Calculated properties

B2 cesium chloride was studied in vdW-DF3-opt2, where its longitudinal wave velocity v_l equals 2.99 km/s, its transverse speed of sound equals 1.73 km/s and its Debye temperature θ_D equals 177 K. In the lab, it shows a longitudinal speed of sound of 2.82 km/s (CsCl type, 286 K, Hill average from single-crystal constants, ultrasonic pulse), a transverse speed of sound of 1.586 km/s (CsCl type, 298 K, Hill average from single-crystal constants, ultrasonic pulse) and a Debye temperature of 175 K (from measurements near half the Debye temperature).
hexagonal P4O10 (R3c) was studied in r2SCAN+D3, where its unit-cell parameter a equals 9.974 Å and its c-axis length equals 13.412 Å. When it is measured, a = 10.229, c = 13.526 Å (diffraction).
Within r2SCAN+rVV10, iron chromite (Fd-3m, #227) (remark: in its own antiferromagnetic order) is found to have a net magnetic moment μ of 0.0 μB/atom. In experiments on it, the saturation moment per atom is 0.12 μB (spinel, 4.2 K, at 10 kOe).
Within r2SCAN+rVV10, beta-Bi₂Mo₂O₉ (remark: without LO-TO splitting) is found to have a highest phonon wavenumber at q = 0 (without LO–TO splitting) of 919 cm-1.
Within PBE0, Reuss's bound, as under hydrostatic pressure, ferrous metasilicate orthopyroxene is found to have a bulk modulus K of 74 GPa. As measured, FeSiO3 (Pbca) has a bulk modulus of 100 GPa (orthoferrosilite).
ZrAu₂ (I4/mmm, #139) was studied in HSE06+D3, where its unit-cell parameter a equals 3.506 Å and its c-axis length equals 8.689 Å. Experimentally, ZrAu2 (I4/mmm) has a = 3.544, c = 8.732 Å (MoSi2 type).
Within optB86b-vdW, Cs₂CuNbSe₄ (Fddd, #70) is found to have a formation energy of -1.0 eV per atom.
Within DFT-LDA, olivine lithium manganese phosphate is found to have a unit-cell parameter a of 10.209 Å, a b-axis length of 5.969 Å and a c-axis length of 4.651 Å. When it is measured, a = 10.456 Å (olivine, powder XRD, on the paper's own axes).
Within revPBE, iridium disulfide (Pnma, #62) is found to have a unit-cell parameter a of 20.155 Å, a b-axis length of 3.622 Å and a c-axis length of 5.712 Å. In the lab, it shows a = 19.791, b = 3.567, c = 5.624 Å (diffraction, on the paper's own axes).
calcium metaniobate (Pbcn, #60) was studied in RPBE, where its computed band-gap energy equals 3.8 eV.
honeycomb sodium iridate was studied in LAK, where its net magnetic moment μ equals 0.2 μB/atom.
rhodium silicide (P2₁/c, #14) was studied in r²SCAN, where its unit-cell parameter a equals 4.563 Å, its b-axis length equals 4.567 Å, its c-axis length equals 5.584 Å and its angle β between lattice vectors a and c equals 114.92 °. When RhSi (P21/c) is measured, a = 4.589, b = 4.573, c = 5.524 Å (powder, on the paper's own axes).
Within RPBE, PbHfO3 (Pbam) is found to have a shear modulus (isotropic average) of 63.9 GPa, an orientation-averaged Young's modulus of 158 GPa, a Poisson's ratio (polycrystalline average) of 0.234, an elastic stiffness constant C11 of 146 GPa, an elastic stiffness constant C12 of 50.8 GPa and an elastic stiffness constant C13 of 45.0 GPa.
hexagonal Sc3In (P63/mmc) was studied in MS2, where its net magnetic moment μ equals 0.4 μB/atom. Experimentally, it has a saturation moment per atom of 0.0338 μB.
CeWO₄Cl (Pc, #7) (r2SCAN+U relaxed structure) was studied in CAM-B3LYP, where its computed band-gap energy equals 6.3 eV.
tetragonal Mn2Sb (P4/nmm) was studied in B3LYP, where its net magnetic moment μ equals 0.3 μB/atom. Experiment gives it a net moment of 0.58 μB/atom (roughly, on a bulk sample).
Within GGA-PBE, C15 ScNi₂ is found to have a spin contribution to the Sc magnetic moment of 0.00 Bohr magnetons and a spin contribution to the Ni magnetic moment of 0.00 Bohr magnetons.
Within PBE0, CsNbB2O6 (Pmn21) (on the r2SCAN structure) is found to have a computed direct band gap of 5.85 eV.
Within HSE, 2MC-Sb₅O₇I is found to have a computed direct band gap of 3.74 eV. When it is measured, the optical gap is 3.3 eV (2MC, single crystal, 298 K, optical absorption edge).
orthorhombic LuFeO₃ (Pnma, #62) was studied in DFT-LDA, where its spin contribution to the Fe magnetic moment equals 0.80 Bohr magnetons. Measurements on LuFeO3 (P63cm) find an ordered moment of 2.84 μB (for Fe, at 6 K, by neutron diffraction, on a bulk sol-gel sample).
wolframite-type nickel tungstate was studied in r²SCAN, where its V/N equals 11 Å³ per atom. Measurements on NiWO4 (P2/c) find a volume of 10.65 Å³/atom (diffraction).
antifluorite rubidium sulfide was studied in PET-MAD (a learned potential that was trained on r2SCAN), at its own relaxed structure and not DFT's, where its formation energy equals -1.2 eV per atom. Experimentally, Rb2S (Fm-3m) has a formation enthalpy of -83.2 kcal/mol (298 K).
8H hexagonal perovskite LiBa₄Ta₃O₁₂ was studied in r2SCAN+rVV10, corrected for spin-orbit coupling, where its formation energy equals -3.3 eV per atom.
K₃SmAs₂S₈ (C2/c, #15) was studied in GGA-PBEsol (remark: 4f levels left out), where its computed direct band gap equals 1.77 eV. As measured, it has a band gap of 2.2 eV (UV/vis/NIR spectroscopy).